Computed values

Task: estimate the revPBE result for wurtzite indium phosphide (No. 186) (+1.5% uniaxial deformation along [0001]) (remark: without LO-TO splitting).
Answer: maximum zone-center phonon frequency (no LO-TO splitting) 302 cm⁻¹
As measured, InP (F-43m) has a highest zone-centre phonon of 304 cm⁻¹ (at room temperature, by Raman scattering, on a single crystal).

Task: estimate the rev-vdW-DF2 result for monoclinic Se3Sn4Te (No. 6) (constrained to the Ge4Se3Te lattice).
Answer: theoretical E_gap 0.00 eV

Task: estimate the SevenNet-0 (machine-learned potential) result for hexagonal tin carbide (No. 186) ((0001) biaxial strain, ε∥ = +3%, ε⊥ = 0).
Answer: E_strained − E_unstrained 33.75 meV atom⁻¹ and mean in-plane stress (negative in compression) 10.33 GPa

Q: What does PBEsol give for Ba3ZrRuSnO9 (Amm2) (remark: doubtful: it includes the strain energy of another functional's geometry)?
A: The enthalpy of formation is -2.52 eV/atom.

Task: estimate the LDA result for α-tungsten trioxide (No. 129) ((001) biaxial strain, ε = -3%).
Answer: E_strained − E_unstrained 37.43 meV atom⁻¹ and mean in-plane stress (negative in compression) -13.74 GPa

Task: estimate the r2SCAN+D3(BJ) result for monoclinic Pt4SSe4Te3 (No. 8).
Answer: N(E) within ~0.4 eV of EF 0.260 states/eV per atom

Task: estimate the PBE result for orthorhombic AlGaN2 (No. 31).
Answer: longest center-to-vertex distance in the Ga coordination polyhedron 1.979 Å

Q: What does PBE give for monoclinic As3SbSeTe5 (No. 8)?
A: The enthalpy of formation is -0.04 eV/atom.